Calculated properties

According to DFT (r2SCAN), Hf3B2N [P-3m1] (on the lattice of Hf3C2N) has a density of states within about 0.2 eV of the Fermi level of 0.221 states/eV per atom.

At the DFT-PBEsol level, C2 Fe1 V2 [Cmc2_1] shows a density of states within about 0.2 eV of the Fermi level of 0.783 states/eV per atom, a spin polarisation near the Fermi level of -5.76 % and a largest spin moment on one atom of 1.001 μB.

According to DFT (LDA), Ag1 S3 Sn1 Tl1 [Cmcm] has a median energy of the optical transitions of 2.986 eV.

According to hybrid DFT (HSE06), Cu3 V1 [P6_3/mmc] has a density of states within about 0.2 eV of the Fermi level of 0.442 states/eV per atom and a largest spin moment on one atom of 2.715 μB.

According to DFT-PBEsol, Mg1 Se1 Te1 Zn1 [Pmm2] has a volume of 27 Å³ per atom.

At the SOGGA11 level, Mg5 Sc3 [I4/mmm] shows a formation energy of 0.0 eV per atom.

According to HSE06+D3(BJ), C12Br8N4S2 [C2/m] (on the lattice of C12Cl8N4S2) (remark: doubtful: the gap is so narrow that the bands may be crossed or inverted) has a theoretical band gap of 0.0 eV.

At the DFT (r2SCAN) level, Mo5 V2 [C2/m] shows an elastic Debye temperature of 461.1 K.

According to sX-LDA, Al2 As3 In1 [Cmc2_1] (+0.75% uniaxial strain along [001]) has a theoretical smallest direct gap of 1.554 eV.

According to DFT-PBEsol, Au1 Fe1 [R-3m] (no spin) has a density of states within about 0.4 eV of the Fermi level of 2.076 states/eV per atom.

At the PET-OMAD-S (machine-learned potential) level, Al1 Ga2 P3 [Cm] (-1% biaxial strain in the (010) plane) shows an energy relative to the unstrained cell of 1.991 meV/atom and a mean in-plane stress, positive in tension of -1.594 GPa.

At the DFT-PBEsol level, Ag1 Cu1 Zn4 [C2/m] shows a density of states within about 0.2 eV of the Fermi level of 0.201 states/eV per atom.

At the HSE03 level, spinel CdCr2Se4 shows a largest spin moment on one atom of 3.141 μB.

According to r2SCAN+D3(BJ), P4Se2S3 [C2/c] has a hole mass (harmonic mean over directions) of 0.748 m_e and a median energy of the optical transitions of 4.345 eV.

According to MACE-MPA-0 (machine-learned potential), Fe9 Ge1 [C2/m] (+0.8% uniaxial strain along [001]) has an energy relative to the unstrained cell of 0.757 meV/atom and a uniaxial stress, positive in tension of 2.519 GPa.

At the WC level, Nb1 Sb1 Ti2 [Ama2] shows a theoretical band gap of 0.0 eV.

According to hybrid DFT (HSE06), LiCuZnHfS4 [P222] (+2% uniaxial strain along [010], other dimensions held) has an electron effective mass of 0.50 electron masses.

According to hybrid DFT (HSE06), Lu2ZnSi2 [Immm] has a volume of 19 Å³ per atom.

At the DFT-PBEsol level, Ga4 Mn5 Zn1 [P4/mmm] (+2.4% biaxial strain in the (001) plane, other dimensions held) shows a mean distance to the nearest neighbour of 2.626 Å, a shortest distance from Zn to its first shell of neighbours of 2.637 Å and a longest distance from Zn to its first shell of neighbours of 2.742 Å.

At the MGGAC level, Ga2 Mn2 Si1 [P-3m1] (-2% biaxial strain in the (0001) plane) shows a theoretical band gap of 0.0 eV.

At the DFT-PBEsol level, Ag1 Mo1 Nb2 Ru4 [P4/mmm] (-2% biaxial strain in the (001) plane) shows a volume of 15 Å³ per atom.

According to DD-r2SCANH, Ge2N2O [Cmc21] (+1.12% shear strain between [100] and [010]) has a theoretical smallest direct gap of 5.602 eV.

At the DFT-PBEsol level, Mn2 Ni3 Pt2 V3 [P4/mmm] shows a bulk modulus of 191 GPa.

At the DFT (r2SCAN) level, CoGe2 [P42/mnm] shows a density of states within about 0.2 eV of the Fermi level of 0.438 states/eV per atom, a shear modulus (Hill average) of 56.06 GPa, a Young's modulus (Hill average) of 145.6 GPa, an energy relative to the I4/mcm structure of 6.88 meV/atom and a Poisson's ratio (Hill average) of 0.298.

At the DFT (r2SCAN) level, Al1 As1 B1 N1 [P3m1] (on the lattice of AlBNP) shows a density of states within about 0.4 eV of the Fermi level of 0.145 states/eV per atom.

According to PET-MAD-S 1.6 (machine-learned potential), In5 Ni2 Zr1 [I4/mmm] (+0.5% biaxial strain in the (001) plane) has an energy relative to the unstrained cell of 0.404 meV/atom and a mean in-plane stress, positive in tension of 0.689 GPa.

In the lab, Au2 Si2 U1 (I4/mmm) shows an ordered moment of 0.9 μB (for U, give or take 0.1, in an up-up-down pattern of equal moments, at 2 K, by neutron diffraction and magnetisation, on a single crystal). At the PBEsol+SOC level, Au2 Si2 U1 [I4/mmm] shows a density of states within about 0.4 eV of the Fermi level of 1.285 states/eV per atom, a largest spin moment on one atom of 1.970 μB and a largest orbital moment on one atom, in size of 2.636 μB.

According to PET-OMat-S (machine-learned potential), Co6 Ta1 Ti1 [Pmm2] (-1% biaxial strain in the (001) plane) has a volume of 12 Å³ per atom.

At the HISS level, Y9Al3SO2 [P-3m1] shows a theoretical band gap of 0.0 eV.

According to rVV10, C14H24Pb2 [C2/m] (remark: doubtful) has a hole mass (harmonic mean over directions) of 3.314 m_e.

At the DFT (r2SCAN) level, Cd3 Te4 Zn1 [C2/m] shows a formation energy of -0.3 eV per atom.

As measured, B1 Gd1 Pd3 (Pm-3m) has a volume of 14.25 Å³/atom (diffraction). At the DFT-PBEsol level, B1 Gd1 Pd3 [Pm-3m] shows a volume of 16 Å³ per atom.